First-principles data

- dissociative electron attachment to gas-phase CdCl yielding Cl⁻ and Cd: ωB97M-V//ωB97X-D3(BJ) (remark: not checked against measurements) thermochemical reaction threshold ΔE(0 K) -1.59 eV
- GaRhY in No. 62, r²SCAN meta-GGA geometry, axes labelled c, a, b from longest to shortest: r²SCAN + SOC + Boltzmann transport with a constant relaxation time (remark: the same calculation in r2SCAN missed its lab check on Hall coefficients for a constant mean free path; so anisotropic that a polycrystal's value can lie far from the mean) ordinary Hall coefficient for B ∥ a and ωcτ ≪ 1 at 295 K (RH < 0 for electrons) 4.81 ×10⁻¹⁰ m³/C, ordinary low-field Hall coefficient RH for B ∥ b at 295 K (negative for electrons) -7.01 ×10⁻¹⁰ m³/C, low-field ordinary Hall coefficient RH at 295 K for B ∥ c 3.58 ×10⁻¹⁰ m³/C, ordinary Hall effect (OHE) coefficient averaged over orientations at 295 K (weak field, negative for electrons) 0.461 ×10⁻¹⁰ m³/C
- clean W(110) single-crystal surface, ordered monolayer of the sulfonic acid C4H10O3S (R-SO3H → RSO3* + ½ H2, R = butyl): BEEF-vdW on rev-vdW-DF2 geometries (remark: this kind of calculation missed its lab check) optimal packing density among 3.54, 4.04 and 4.72 (lowest energy per molecule) 4.04 molecules/nm²
- surface reaction C2H4(ads) + O(ads) → CH2CH(ads) + OH(ads) on Cu(111): RPBE//rev-vdW-DF2 activation energy relative to the separately adsorbed reactants 1.09 eV
- elementary step CC(O)CC(CF3)O* + * → CC(O)CC(CF2)O* + F* on θ-CuAl2(001) with Al termination: harmonic transition-state theory on optB88-vdW//rev-vdW-DF2 (remark: the same calculation in rev-vdW-DF2 missed its lab check on barriers; the surface itself rearranges) decadic logarithm of the forward rate coefficient in s⁻¹ at 200 °C 10.5, decadic logarithm of the forward rate coefficient in s⁻¹ at 300 °C 10.8, decadic logarithm of the forward rate coefficient in s⁻¹ at 400 °C 11.0, log10 of the backward rate constant in site⁻¹ s⁻¹ at 300 °C and unit coverages -4.2
- the reaction Si2H6* → 2 SiH3* on Ni-terminated δ-Ni2Si(100) (axes b < a < c): harmonic transition-state theory on rev-vdW-DF2 (remark: this method missed its lab check on barriers; an earlier saddle may be higher; it probably has a faster way to split) decadic logarithm of the forward rate coefficient in s⁻¹ at 200 °C 4.6, decadic logarithm of the forward rate coefficient in s⁻¹ at 300 °C 6.2, decadic logarithm of the forward rate coefficient in s⁻¹ at 400 °C 7.4, log10 of the backward rate constant in site⁻¹ s⁻¹ at 300 °C and unit coverages -0.5, log10 of the reactive sticking probability at 300 °C 0.0
- Si solute at the Σ5 (210)[001] STGB in bcc Mo, number of solute atoms per unit GB area = 1.13 nm⁻²: DFT (r2SCAN) (remark: this method missed its lab check) segregation energy at the most stable site, relative to the most stable site in bulk Mo (negative = bound) -1.40 eV
- CCCCC(a) → CCCC(a) + C(a), CoSi(100), Co/Si termination: optB88-vdW//rev-vdW-DF2 (remark: not checked against measurements; the surface itself rearranges) ΔEr (each adsorbed species calculated separately) 0.61 eV
- amorphous oxide with a metal composition of In:Ga:Zn = 4:1:1, O atom (bonded to 4 In at 2.13 to 2.47 Å), non-defective cell, melt-quench realization 4: r²SCAN with semicore states (remark: such values missed their lab check; a learned potential made the glass) electric quadrupole coupling constant C_Q of the O-17 nucleus 1.77 MHz
- Sn2Au2Ba in No. 129: DFT (r2SCAN) a-axis lattice constant 4.846 angstrom, unit-cell parameter c 11.208 angstrom [experimental value: a = 4.793, c = 11.213 Å (273 K, diffraction)]
- CHCH2CCCHCHC* → CHCHCCCHCHC* + H* on Ir(211): harmonic transition-state theory on RPBE//rev-vdW-DF2 decadic logarithm of the forward rate coefficient in s⁻¹ at 200 °C 7.4, decadic logarithm of the forward rate coefficient in s⁻¹ at 300 °C 8.6, decadic logarithm of the forward rate coefficient in s⁻¹ at 400 °C 9.4, log10 of the backward rate constant in site⁻¹ s⁻¹ at 300 °C and unit coverages 4.4
- amorphous HfO2 with 6.7 OH per nm², C atom (bonded to 3 H and N; one of 8 alike) of intact adsorbed Zr(NMe2)4, coverage 0.84 per nm²: PBEsol ΔSCF on r²SCAN+rVV10 geometries (remark: not checked against measurements; one small patch, and a learned potential made the glass; at best metastable, as a reacted form is lower; a bond of the surface opens) C 1s core-level shift relative to C bonded to 3 H and N in gas-phase Zr(NMe2)4 -0.50 eV
- NH on Ru(10-15): r²SCAN+rVV10//rev-vdW-DF2 (remark: the same calculation in rev-vdW-DF2 missed its lab check) reaction energy of formation from gaseous NH3 and gaseous H2 -0.70 eV
- gaseous W(iPr)F5⁻, doublet, anion of: pentafluoro(isopropyl)tungsten: ωB97X-D3(BJ) Hirshfeld charge of the tungsten atom 0.68 e, isopropyl Hirshfeld charge -0.34 e, minimum Hirshfeld atomic charge q(F) -0.33 e, highest q_Hirshfeld among the F atoms -0.22 e, spin population (Hirshfeld) of the tungsten atom 0.80, Hirshfeld spin population on the isopropyl ligand 0.03
- fluorite CeO2, arsenic in an interstitial position (As_i): hybrid DFT (HSE06) (remark: a lower state may be missing; r2SCAN misplaces the host's 4f levels; an unsure finite-size correction; the host's gap may be too narrow; this method missed its lab check) (3+/5+) defect level above the top of the valence band 1.74 eV, (3+/5+) defect level below the bottom of the conduction band 1.89 eV
- Cs + Os system (two neutral atoms in free space), vs. Ecm, classical scattering on the repulsive part of V(r), lowest state found: scalar-relativistic CCSD(T) (remark: not checked against measurements) momentum-transfer cross section at 100 eV 5.79 Å²
- single Sn atom on unsupported monolayer hexagonal BN with a six-atom ring hole passivated by 6 H, one per rim atom: HSE06+rVV10 on r²SCAN+rVV10 geometries (remark: the same calculation in r2SCAN+rVV10 missed its lab check) binding energy at the most stable site, relative to the free atom (positive = bound) 0.64 eV, energy of the transition state for crossing the sheet, with the free atom as zero 0.49 eV, energy at the most stable site relative to an adatom on the pristine sheet -0.11 eV, energy of the penetration transition state referenced to the adatom on the pristine sheet 1.02 eV
- the gas-phase dissociation CF2Cl⁺ → CFCl⁺ + F: ωB97M-V//ωB97X-D3(BJ) (remark: not checked against measurements) E_diss at 0 K 5.66 eV
- Al(C2H5)I2 adsorbed on Al/Sc-terminated Al3Sc(111): rev-vdW-DF2 (remark: this method missed its lab check; some starts fell apart, so it may be short-lived) adsorption energy E_ads (negative = bound) -2.36 eV, E_f (vs. Al(s), CH4(g), HI(g), H2(g)) -2.90 eV
- oxygen-vacancy–nitrogen complex near the interface of an amorphous Al2O3 film on amorphous InGaZnO4, depth in a-InGaZnO4 = 1.6 Å, relative to interface 2: DFT (r2SCAN) (remark: one site in one model; includes a wider rearrangement of the stack; a lower structure may be missing; not checked against measurements) energy gain on capture of a free N atom (positive if bound) without change of the charge state +2 1.27 eV, energy released on binding a free N atom, with the Fermi level at the conduction-band minimum of amorphous InGaZnO4 3.77 eV
- amorphous InGaZnO4, O atom (bonded to 1 In, 1 Ga and 2 Zn; 3.82 Å from the defect) at interstitial H (charge +1; as a hydroxyl; nearest metals Zn at 2.5 Å, Ga at 2.5 Å, In at 2.6 Å, Zn at 2.6 Å and In at 2.9 Å): DFT (r2SCAN) (remark: such values missed their lab check; a learned potential made the glass; includes a lasting rearrangement of the glass) electric quadrupole coupling constant C_Q of the O-17 nucleus 4.34 MHz, quadrupolar asymmetry parameter ηQ 0.71
- gas-phase ion-pair process e⁻ + Ir(OH)2 → Ir(OH)⁺ + OH⁻ + e⁻: r²SCAN-D4//ωB97X-D3(BJ) (remark: not checked against measurements; a ground state's spin is unsure) thermochemical reaction threshold ΔE(0 K) 11.23 eV
- a-Al2O3 with an OH site density of 7.2 sites/nm², reaction MoCl5 → MoCl4* + Cl* at a full inhibitor layer of butylphosphonic acid (bound by BuPO3H2 + OH* → PC4H10O3* + H2O; 5.4 per nm²), less one molecule per cell,, A = 1.11 nm², P = 10 Pa: transition-state theory on rev-vdW-DF2//r²SCAN+rVV10 (remark: not checked against measurements; a surface atom is drawn up, over an unknown barrier; an unconfirmed saddle; one patch of a glass that a learned potential made; the product can fall back, so it assumes a further step that takes 1 s; the reference layer relaxed to a lower form; the slab has a lower form; with estimated vibrations) log10 of the net turnover frequency in s⁻¹ at 250 °C, neglecting competing reactions -12.0, log10 of the net turnover frequency in s⁻¹ at 400 °C, neglecting competing reactions -9.9, log10 of the net turnover frequency in s⁻¹ at 550 °C, neglecting competing reactions -9.9
- hafnon (HfSiO4), diffusion of interstitial phosphorus, path: the lowest for long-range travel along one line, charge -1: DFT (r2SCAN) (remark: not checked against measurements) migration barrier at a hydrostatic volumetric strain of -1.5% 0.953 eV, migration barrier at a hydrostatic volumetric strain of +1.5% 0.987 eV, Em at +2% biaxial (001) in-plane strain 0.805 eV, minimum hopping barrier among orientations at ε = -1% under uniaxial stress σ ∥ [100] 1.064 eV, minimum hopping barrier among orientations at ε = +1% under uniaxial stress σ ∥ [100] 0.975 eV
- gas-phase reaction Zr(NMe2)3(OEt) → ZrH(NMe2)3 + MeCHO: ωB97M-V//PBE0-D3(BJ) (remark: not checked against measurements) ΔrH(298 K) 227.0 kJ/mol, ΔG_rxn at 298 K and 1 bar 182 kJ/mol, ΔG_rxn at 500 K and 1 bar 148 kJ/mol, ΔG_rxn at 700 K and 1 bar 113 kJ/mol
- reaction cyclo[CH2CH2CHCHCH]* → CpH* + H* on Si-terminated tetragonal MoSi2(112): r²SCAN+rVV10//rev-vdW-DF2 (remark: the same calculation in rev-vdW-DF2 missed its lab check; the surface itself rearranges) ETS − EIS, with the adsorbed reactant as initial state 1.04 eV
- amorphous oxide with a metal composition of In:Ga:Zn = 5:1:3, O atom (bonded to 3 In; 3.02 Å from the defect) at interstitial H (charge -1; as H on metal; nearest metals Zn at 1.7 Å, In at 1.7 Å, Zn at 2.5 Å, In at 3.1 Å and In at 3.3 Å): DFT (r2SCAN) (remark: such values missed their lab check; a learned potential made the glass; usually not the lowest form at this charge) electric quadrupole coupling constant C_Q of the O-17 nucleus 4.23 MHz, quadrupolar asymmetry parameter ηQ 0.50
- wurtzite BeO in P63mc, As on O's site: DFT (r2SCAN) (remark: the spin is unsure) As local moment for q = +3 (PAW sphere) 0.82 μB, As local moment for q = +2 (PAW sphere) 1.20 μB, As local moment for q = +1 (PAW sphere) 0.78 μB, As local moment for q = 0 (PAW sphere) 0.38 μB
- gas-phase dissociation IrCp(CO)(CNMe) → Ir(CO)(CNMe) + Cp, CNMe: methyl isocyanide: B2GP-PLYP-D3(BJ)//ωB97X-D3(BJ) (remark: not checked against measurements) 0 K bond dissociation energy 4.10 eV
- N dangling bond (backed by two Si and one Ga) near the interface of Si3N4 on the polar faces of GaN, 1.5 Å into the amorphous Si3N4 from interface 1, the Ga face, (0001), of GaN against Si3N4, total charge 0, reaction: N• + H2 → N-H + H: r²SCAN+rVV10 + transition-state theory with a kT/h prefactor (remark: one path at one site in one model; the released atom ends up bonded, not free; not checked against measurements) log10 of the backward rate constant in s⁻¹, including ZPE correction, at 125 °C -7.7, log10 of the backward rate constant in s⁻¹, including ZPE correction, at 400 °C 0.9
- aqueous complexation reaction [Al(H2O)6]³⁺ + C5H8NO2⁻ = [Al(C5H9NO2)(OH)(H2O)4]²⁺ + H2O, ligand, in any protonation state: L-prolinate: ωB97M-V/SMD//B3LYP-D4 with no outer waters (remark: this method missed its lab check; the method's mean absolute error on like measurements is 8.1 log units) log10 of the complex formation constant at 25 °C 19.8, standard-state reaction Gibbs free energy (25 °C) -112.9 kJ/mol
- carbon-doped oxide (SiCOH) with one CH3 for every three Si (amorphous Si30C10O55H30 model), reaction Si-O + H2 → Si-H + H-O of one molecule with one Si-O bond, for one representative 1.6 Å Si–O bond, attacked Si coordinated by 4 O, leaving O by 2 Si, Si–O–Si angle 164°: r²SCAN on r²SCAN+rVV10 geometries (remark: the same calculation in r2SCAN+rVV10 missed its lab check on reaction energies; the glass is a bond-switching model) E(product) − E(empty glass) − E(free molecule) 1.37 eV